Calculated properties

formula  space group  case  theory  remark  result  experimental value
TaNbO$_{5}$(100)  Pmn2$_{1}$, #31  9.6 Å slab  SevenNet-l3i5 (machine-learned potential)  -  surface energy 0.75 J/m^2  -
bcc Fe(111)  Im-3m, #229  8.1 Å slab  PBEsol  -  magnetic moment 2.44 μ_B/atom  -
Al$_{2}$GaP$_{2}$As  Imm2, #44  -  PBE  -  computed band-gap energy 1.50 eV  -
hexagonal-diamond Ge  P6$_{3}$/mmc, #194  -  GFN1-xTB (tight binding)  -  atomic volume 24.3 Å^3/atom  Ge (Fd-3m): volume = 22.63 Å³/atom (298 K, diffraction)
TaWN$_{2}$  P-6m2, #187  oxygen on the nitrogen site, dopant: O, 12.5%  r2SCAN  -  a 2.908 angstrom; unit-cell parameter c 5.827 angstrom; ⟨d$_{NN}$⟩ (dopant site, 6-fold coordination) 2.290 angstrom; relative change in mean atomic volume 1.383 %  -
Sn$_{2}$CSi  P3m1, #156  -  PBE  -  ΔE$_{f}$ 0.68 eV per atom  -
Al5InGa2Te3Se5  Pm  -  MACE-MPA-0+D3(BJ) (machine-learned potential)  -  atomic volume 27.4 Å^3/atom  -
CuAgBr$_{2}$(11-20)  R3m, #160  8.1 Å slab  PBEsol  -  ionization energy 5.49 eV  -
CsLaCdN$_{2}$(100)  Cmc2$_{1}$, #36  7.4 Å slab  PBE  doubtful: it includes the strain energy of another functional's geometry  surface energy 0.74 J/m^2  -
ordered In$_{0.5}$Ga$_{0.5}$Se  P-3m1, #164  zinc on the indium site, 1 of 8 replaced  LDA  doubtful  total spin moment m$_{s}$ of the cell 0.474 μ_B; largest atomic spin magnetic moment 0.040 μ_B  -
Li2Ge2O5  Ccc2  -  LDA  -  atomic volume 12.1 Å^3/atom  -
Ta  -  (110) film, about 9 Å thick, with Nb for the outermost Ta  MS2  -  DOS near E$_{F}$ (about ±0.2 eV) 1.223 states/eV per atom  -
Sc$_{2}$Y$_{3}$AlN$_{6}$  P2/m, #10  neutral nitrogen vacancy defect (next to 4 Sc and 2 Y), relative to the pure elements, supercell of 24 atoms  MACE-MPA-0 (machine-learned potential)  -  E$_{form}$ 3.06 eV  -
PdAuSn$_{8}$  C222, #21  -  PBE  -  bulk modulus B$_{0}$ 54 GPa  -
Li$_{2}$H$_{2}$SeO$_{5}$  P2$_{1}$, #4  -  PBE+D3(BJ)  -  computed largest gap near E$_{F}$ 4.357 eV; computed occupied-unoccupied gap 4.357 eV  -
6H-Ba$_{4}$Ta$_{2}$O$_{9}$  P6$_{3}$/m, #176  strontium on the barium site (site 3 of 3), 1 of 8 replaced  PBEsol  -  computed largest gap near E$_{F}$ 4.194 eV; computed occupied-unoccupied gap 4.194 eV  -